Substitutional Bi on the Sn site in intermetallic Ag₃Sn (P6̄m2) (25% Bi) was studied in WC+SOC, where its D(E) averaged from about 0.4 eV below to about 0.4 eV above EF equals 0.309 states/eV per atom.
A neutral Ag monovacancy (site 1 of 2) in intermetallic LiAg (P3m1) (36-atom cell, Ag-rich) was studied in r2SCAN+D4, where its formation enthalpy equals 1.0 eV.
Within r2SCAN+rVV10, a (100)-oriented surface of tungsten molybdenum nitride WMo₃N₂ (Imm2) (4.2 Å film) is found to have a work function φ of 3.9 eV.
tetragonal SrHfO3 (I4/mcm) was studied in PBE, where its cell parameter a equals 5.788 Å and its c lattice constant equals 8.348 Å.
A (111)-oriented surface of antifluorite Mg₂Ge (14.8 Å film) was studied in LDA (remark: doubtful: it includes the strain energy of another functional's geometry), where its surface energy σ equals 0.7 J/m^2.
Na2S (Fm-3m) was studied in PBE+D3(BJ), where its theoretical minimum vertical band gap equals 2.730 eV.
Substitutional Sc on the Zr site in intermetallic CaZrPt₆ (P4/mmm) (1 in 4) was studied in PET-OMAD-S (machine-learned potential), where its substitution energy equals 0.3 eV.
Within PBEsol, a neutral Ge monovacancy in Zn₂SnGeO₆ (R3) (40-atom cell) is found to have a total magnetization of the cell of 4.001 μ_B and a maximum local spin moment of 0.304 μ_B.
Within MACE-MPA-0 (machine-learned potential), the hafnium zirconium arsenide HfZrAs₂ (P6̄m2) is found to have an incompressibility of 114 GPa.
Within PET-OMAD-S (machine-learned potential), a (112̄0)-oriented surface of Ge₅Si₂C (P3m1) (5.6 Å film) (remark: doubtful: the cells may differ in a second way, such as a distortion that only some of them made, so their differences needn't come from the stated change) is found to have a surface energy σ of 0.6 J/m^2.
Within r2SCAN, a film with its surfaces parallel to the (100) planes of Mo₂SiGe (about 10 Å thick) is found to have a D(E) averaged from about 0.2 eV below to about 0.2 eV above EF of 0.698 states/eV per atom.
Within PBE+D3(BJ), InPN₂ (P3m1) is found to have a cell parameter a of 2.992 Å, a c lattice constant of 7.182 Å, a mass density of 5.183 g/cm³, a mean NN distance of 1.813 Å and an average layer spacing d_avg of 7.182 Å.
Within SevenNet-l3i5 (machine-learned potential), a (010)-oriented surface of iron antimonide FeSb₂ (Pnnm) (12.9 Å film) is found to have a surface energy σ of 0.7 J/m^2.
quartz-type GeO₂ was studied in PBE+D3, where its theoretical band-gap energy equals 3.2 eV. As measured, it has a band gap of 6.6 eV (hexagonal, quartz type).
A (100)-oriented surface of FeB-type ZrSi (3.5 Å film) was studied in optB88-vdW, where its D(E) averaged from about 0.2 eV below to about 0.2 eV above EF equals 0.922 states/eV per atom.
Substitutional Sb on the W site in WMoS₃Te (P3m1) (1 in 4) was studied in r2SCAN+D3(BJ), where its cell parameter a equals 3.344 Å, its c lattice constant equals 12.59 Å, its avg. dopant–NN distance (6 neighbors) equals 2.568 Å and its change in average atomic volume equals 4.033 %.
Within PBEsol, a (112̄0)-oriented surface of B₂AsSb (R3m) (3.5 Å film) is found to have a mean NN distance of 2.034 Å, a slab thickness d between the centres of the outermost atoms of 2.387 Å and a shortest interatomic distance of 1.965 Å.
Ba₂Li₂CS (P6̄m2) was studied in LDA, where its theoretical band-gap energy equals 0.4 eV.
The (001) surface of K3Cl2Br (Immm) (6.9 Å film) was studied in PBE, where its conduction band minimum below the vacuum level equals 1.6 eV.
A neutral C monovacancy in Si₂COS (Cc) (30-atom cell, from the pure elements) was studied in LDA (remark: doubtful: it includes the strain energy of another functional's geometry), where its formation enthalpy equals 1.5 eV.
A (100)-oriented surface of hafnium titanium oxide HfTiO₄ (P4̄2₁m) (7.1 Å film) was studied in AM05, where its VBM depth below vacuum equals 7.4 eV.
GaAl3N4 (P-43m) was studied in MACE-MPA-0 (machine-learned potential), where its atomic volume equals 11 Å³/atom.
Within PBEsol, substitutional Cu on the Mg site in Cs₂Mg₂Br₃I₃ (P6̄m2) (1 in 6) is found to have a total magnetization of the cell of 0.999 μ_B and a maximum local spin moment of 0.349 μ_B.
Within PBE, the (11-20) surface of YScInN3 (P3m1) (10.1 Å film) is found to have a VBM depth below vacuum of 3.7 eV.
Within vdW-DF-cx, the strontium palladium gold germanide SrPdAuGe₂ (F222) (remark: doubtful: it includes the strain energy of another functional's geometry) is found to have an E_mix (ref. SrPd₂Ge₂ and SrAu₂Ge₂, both I4/mmm) of 4.484 meV atom⁻¹.
Mg3CdZn4S8 (Pm) was studied in PBE, where its theoretical widest gap in the density of states around EF equals 2.204 eV and its theoretical electronic gap between occupied and empty levels equals 2.204 eV.
Within GFN1-xTB (tight binding), substitutional As on the Si site in Ge₉Si (R3m) (1 in 4) is found to have a theoretical electronic gap between occupied and empty levels of 0.000 eV.
the barium zirconium lead oxide Ba₂ZrPbO₆ (I4/m) was studied in PBEsol, where its incompressibility equals 139 GPa.
MgZn3O4 (Cm) was studied in HSE06@PBE, where its theoretical minimum vertical band gap equals 3.128 eV. As measured, MgZn3O4 (alloy, P63mc) has a band gap of 3.83 eV (film, optical absorption).
Within HSE06@PBE, CaZrNb2O8 (C2) is found to have a theoretical widest gap in the density of states around EF of 5.148 eV and a theoretical electronic gap between occupied and empty levels of 5.148 eV.
A (100)-oriented surface of intermetallic Pd₂Ni₃ (C2/m) (11.0 Å film) was studied in MACE-MPA-0 (machine-learned potential), where its surface energy σ equals 2.0 J/m^2.
Ti5NiBPbSi (Pm) was studied in MS2, where its D(E) averaged from about 0.4 eV below to about 0.4 eV above EF equals 0.915 states/eV per atom.